Crystal, Symmetry, Functional, Result, expt.
LiReO4, I41cd, r2SCAN, mean atomic volume 15 A^3/atom, LiReO4 (P-1): volume 14.47 Å³/atom (diffraction)
VGaI2Br, Pnma, r2SCAN+rVV10, total magnetic moment per atom 0.0 μ_B/atom, -
Ti3O5, C2/m, HSE06, heat of formation -3.1 eV/atom, formation enthalpy -588 kcal/mol (298 K)
AlGa2Se2S2 (010), Pnnm, band alignment in G0W0 (on r2SCAN's bands), G₀W₀ ionization energy (IE) of the lowest-energy facet 7.46 eV; EA (G0W0) 4.50 eV, -